When SrF2 (Fm-3m) is measured, the refractive index is 1.44 (nominal over transparency range). Calculations on cubic SrF2 (Fm-3m) (started as fluorite) with HSE06+BSE yield a binding energy of the lowest Q = 0 exciton of 1.357 eV, a lowest optically allowed excitonic transition energy of 7.786 eV and a n at 589 nm including e–h interaction of 1.567.
With PBE0, we obtain for triclinic NiSe6I2 (P-1) a calculated E_gap of 2.3 eV.
In experiments on unstrained LuVO4 (I41/amd), the volume is 12.80 Å³/atom (298 K, diffraction). Calculations on zircon-type lutetium orthovanadate (I41/amd) (ε_biax = +2.4% in the (001) plane) with r2SCAN yield an average volume per atom of 13 A^3/atom.
Calculations on Ti6NbMoGe4 (C2/m) with r2SCAN yield a ⟨dNN⟩ (Nb site, 12-fold coordination) of 2.822 Å.
With LDA, we obtain for tetragonal Ru2Pt3Ag (P4/mmm) an average DOS within approximately ±0.2 eV of the Fermi level of 1.253 states/eV per atom.
With optB86b-vdW, we obtain for trigonal NaLiH6PtO6 (P3) (remark: doubtful: it includes the strain energy of another functional's geometry) a ΔHf of -1.2 eV atom⁻¹.
With PBEsol, we obtain for La3C2 (P-3m1) a ΔHf of 0.0 eV atom⁻¹.
With r2SCAN, we obtain for tetragonal BaAg2Si2 (I4/mmm) (ε_biax = -1% in the (110) plane) an average DOS within approximately ±0.2 eV of the Fermi level of 0.354 states/eV per atom, an E_strained − E_unstrained of 1.771 meV atom⁻¹ and an average in-plane normal stress (+ tensile, − compressive) of -1.327 GPa.
With r2SCAN, we obtain for tetragonal HgGaAlSe4 (I-4) a directionally averaged hole effective mass (harmonic mean) of 0.406 mₑ and an ω_max(Γ) of the simulation cell of 369.0 cm^-1.
Calculations on rhombohedral Ge2S3 (R-3) (under uniaxial strain of +2% in the [0001] direction) with rVV10 (remark: without LO-TO splitting) yield a highest optical phonon frequency at Γ of 275 cm^-1.
Calculations on Ge6SiC (P3m1) (+0.75% biaxial strain in the (0001) plane) with PET-OMAD-S (machine-learned potential) (remark: without LO-TO splitting) yield a highest optical phonon frequency at Γ of 613 cm^-1.
Calculations on trigonal VTi2SiC4 (P3m1) with PET-OMat-S (machine-learned potential) yield a bulk modulus K of 175 GPa.
Calculations on orthorhombic CuAsTe (Pmn21) with PBEsol+DMFT yield a calculated E_gap of 0.0 eV.
Calculations on orthorhombic SrAgGa3 (Fmm2) with r2SCAN yield a calculated E_gap of 0.0 eV.
Calculations on triclinic ZnGa2Se3Te (P1) with PET-OMAD-S (machine-learned potential) yield an average volume per atom of 25 A^3/atom.
With r2SCAN, we obtain for tetragonal ZnIn2ZrN4 (I-4) (cell parameters taken from ZnSc2ZrN4) a calculated lowest direct bandgap of 2.158 eV.